DFT results

tetragonal PtS [P4<sub>2</sub>/mmc, tetragonal], applied [110]–[001] shear of +1.8% by r²SCAN (remark: without LO-TO splitting) => highest-frequency Γ mode without LO–TO splitting 472 cm-1
tetragonal MgLu<sub>2</sub>O<sub>4</sub> [I4/mmm, tetragonal] by SevenNet-0 (machine-learned potential) (remark: without LO-TO splitting) => highest-frequency Γ mode without LO–TO splitting 870 cm-1
orthorhombic LiGaS<sub>2</sub> [Pmmm, orthorhombic], with the lattice vectors of LiAlS<sub>2</sub> by PET-OMAD-S (machine-learned potential) (remark: without LO-TO splitting) => highest-frequency Γ mode without LO–TO splitting 352 cm-1
monoclinic MgCd<sub>2</sub>ZnTe<sub>4</sub> [Pm, monoclinic] by PET-OMAD-S (machine-learned potential) (remark: without LO-TO splitting) => highest-frequency Γ mode without LO–TO splitting 256 cm-1
trigonal ordered MoSe<sub>1.5</sub>Te<sub>0.5</sub> [P3m1, trigonal], uniaxial [0001] strain of +0.75% by PBE+D3(BJ) (remark: without LO-TO splitting) => highest-frequency Γ mode without LO–TO splitting 343 cm-1
trigonal In<sub>3</sub>PAsSb [P3m1, trigonal] by PET-MAD-S 1.6 (machine-learned potential) (remark: without LO-TO splitting) => highest-frequency Γ mode without LO–TO splitting 300 cm-1
hexagonal ordered W<sub>0.5</sub>Mo<sub>0.5</sub>S<sub>2</sub> [P-6m2, hexagonal], under 3 GPa by PBE+D3(BJ) (remark: without LO-TO splitting) => highest-frequency Γ mode without LO–TO splitting 474 cm-1
orthorhombic ordered Si<sub>0.5</sub>Ge<sub>0.25</sub>Sn<sub>0.25</sub> [Pmm2, orthorhombic], (001) plane strained biaxially by +1% by GFN1-xTB (tight binding) (remark: without LO-TO splitting) => highest-frequency Γ mode without LO–TO splitting 450 cm-1
cubic Cs<sub>2</sub>SiF<sub>6</sub> [Fm-3m, cubic], uniaxial [111] strain of -2% by r2SCAN+D3(BJ) (remark: without LO-TO splitting) => highest-frequency Γ mode without LO–TO splitting 722 cm-1; vs measured: unstrained Cs2SiF6 (Fm-3m): highest zone-centre phonon 723 cm⁻¹ (powder, infrared absorption in Nujol mull)
trigonal ordered Hg<sub>0.5</sub>Zn<sub>0.5</sub>Se [P3m1, trigonal] by LDA (remark: without LO-TO splitting) => highest-frequency Γ mode without LO–TO splitting 218 cm-1
Ru2Ir2Co [R3m] by PET-OMat-S (machine-learned potential) (remark: without LO-TO splitting) => highest-frequency Γ mode without LO–TO splitting 246 cm-1
rhombohedral Bi, (0001) plane strained biaxially by -0.5% by PBEsol (remark: without LO-TO splitting) => highest-frequency Γ mode without LO–TO splitting 98 cm-1; vs measured: unstrained Bi (rhombohedral (A7), R-3m): highest zone-centre phonon 98 cm⁻¹ (Raman)
trigonal InGaPSb [P3m1, trigonal], with the lattice vectors of InGaAsSb by PET-OMat-S (machine-learned potential) (remark: without LO-TO splitting) => highest-frequency Γ mode without LO–TO splitting 273 cm-1
trigonal Ga<sub>2</sub>ScN<sub>3</sub> [P3m1, trigonal] by PBEsol (remark: without LO-TO splitting) => highest-frequency Γ mode without LO–TO splitting 688 cm-1
trigonal ordered In<sub>0.5</sub>Ga<sub>0.5</sub>Sb [P3m1, trigonal] by PET-OMat-S (machine-learned potential) (remark: without LO-TO splitting) => highest-frequency Γ mode without LO–TO splitting 190 cm-1
cubic Mg<sub>2</sub>Si [Fm-3m, cubic] by PBEsol (remark: without LO-TO splitting) => highest-frequency Γ mode without LO–TO splitting 281 cm-1; vs measured: highest zone-centre phonon 267 cm⁻¹ (at 300 K)